{"compound": "InGaAl3N5", "space_group": "R3m", "system": "-1.5% biaxial strain in the (0001) plane", "method": "CAM-B3LYP", "remark": "doubtful: the k-mesh, or the interpolation on it, may be too coarse", "theoretical band gap Eg [eV]": 6.43}
{"compound": "In5P4Sb", "space_group": "I-4m2", "system": "-3% biaxial strain in the (001) plane, other dimensions held", "method": "HSE06", "theoretical band gap Eg [eV]": 0.97}
{"compound": "AgBGeO4", "space_group": "I-4", "method": "evGW0@PBEsol", "theoretical band gap Eg [eV]": 4.32}
{"compound": "B4NP2As", "space_group": "Pmm2", "method": "vdW-DF2", "theoretical band gap Eg [eV]": 0.98}
{"compound": "HfTi2Al4", "space_group": "I4/mmm", "method": "HSE06", "theoretical band gap Eg [eV]": 0.00}
{"compound": "BeZnSn2P2As2", "space_group": "P1", "method": "r²SCAN", "theoretical band gap Eg [eV]": 1.10}
{"compound": "KNaTeBr6", "space_group": "P312", "method": "r²SCAN", "theoretical band gap Eg [eV]": 2.84}
{"compound": "GaAlB2N4", "space_group": "Amm2", "method": "HSE06", "theoretical band gap Eg [eV]": 4.42}
{"compound": "YPtP", "space_group": "P-6m2", "method": "r²SCAN", "theoretical band gap Eg [eV]": 0.00}
{"compound": "RhAg2Zn4", "space_group": "I4/mmm", "method": "sX-LDA", "theoretical band gap Eg [eV]": 0.00}
{"compound": "calcium zirconium oxide (CaZrO3)", "space_group": "R3c", "method": "SG4", "theoretical band gap Eg [eV]": 4.42}
{"compound": "Na2InAlSe3S", "space_group": "P1", "method": "evGW0@PBEsol", "theoretical band gap Eg [eV]": 3.53}
{"compound": "lead(IV) sulfide (PbS2)", "space_group": "I4/mcm", "method": "r²SCAN", "theoretical band gap Eg [eV]": 0.28}
{"compound": "MgIn3", "space_group": "Fmmm", "method": "HSE12s", "theoretical band gap Eg [eV]": 0.00}
{"compound": "PbZn3S3Te", "space_group": "P3m1", "system": "on the lattice of HgZn3S3Te", "method": "LDA", "theoretical band gap Eg [eV]": 0.66}
{"compound": "ZnY2O4", "space_group": "Fd-3m", "method": "DD-RSH-CAM+SOC", "theoretical band gap Eg [eV]": 5.84}
{"compound": "Ti3Pt2Ga", "space_group": "P4/mmm", "method": "HSEsol", "theoretical band gap Eg [eV]": 0.00}
{"compound": "wurtzite indium(III) phosphide", "system": "-0.8% biaxial strain in the (11-20) plane", "method": "HSE06", "theoretical band gap Eg [eV]": 1.50, "experimental value": "InP (P63mc): band gap 1.42 eV (nanostructure, 300 K, photoluminescence)"}
{"compound": "SnPbSi2O8", "space_group": "C2/m", "system": "on the lattice of SnGeSi2O8", "method": "r²SCAN", "theoretical band gap Eg [eV]": 3.22}
{"compound": "NaLaVO4", "space_group": "P4/nmm", "system": "-1.5% uniaxial strain along [001]", "method": "HSE06", "remark": "not the ground state", "theoretical band gap Eg [eV]": 2.45}
{"compound": "C40 CrSi2", "space_group": "P6222", "system": "+4.5% uniaxial strain along [11-20]", "method": "GW (G₀W₀@HSE06)", "theoretical band gap Eg [eV]": 0.66, "experimental value": "unstrained CrSi2 (P6222): band gap 0.3 eV (approximate)"}
{"compound": "Mg2SeTe", "space_group": "I-42d", "method": "WC", "theoretical band gap Eg [eV]": 2.20}
{"compound": "Ti2NiAu", "space_group": "P4mm", "system": "+2.4% biaxial strain in the (100) plane, other dimensions held", "method": "SCAN+rVV10", "theoretical band gap Eg [eV]": 0.00}
{"compound": "Rh3Al5", "space_group": "Cmm2", "system": "on the lattice of Ag3Al5", "method": "WC", "theoretical band gap Eg [eV]": 0.00}
{"compound": "CdInPS", "space_group": "R3m", "method": "HSE06", "theoretical band gap Eg [eV]": 1.57}
{"compound": "RuNi2Cu", "space_group": "P-6m2", "system": "+1% biaxial strain in the (11-20) plane", "method": "HSE06", "theoretical band gap Eg [eV]": 0.00}
{"compound": "PtRuCuAl", "space_group": "P42/mmc", "method": "optB88-vdW", "theoretical band gap Eg [eV]": 0.00}
{"compound": "LaIn2O4I", "space_group": "P4/mmm", "method": "HSE06", "theoretical band gap Eg [eV]": 0.80}
{"compound": "PbSTe", "space_group": "P63mc", "method": "HSEsol", "theoretical band gap Eg [eV]": 0.00}
{"compound": "Y2PdGa", "space_group": "P4/mmm", "method": "AM05", "theoretical band gap Eg [eV]": 0.00}
{"compound": "AgHg2InTeSe3", "space_group": "Cm", "method": "MS0", "theoretical band gap Eg [eV]": 0.00}
{"compound": "Y2In2GaN5", "space_group": "R-3m", "system": "-0.75% biaxial strain in the (10-10) plane", "method": "evGW0@r²SCAN", "theoretical band gap Eg [eV]": 2.04}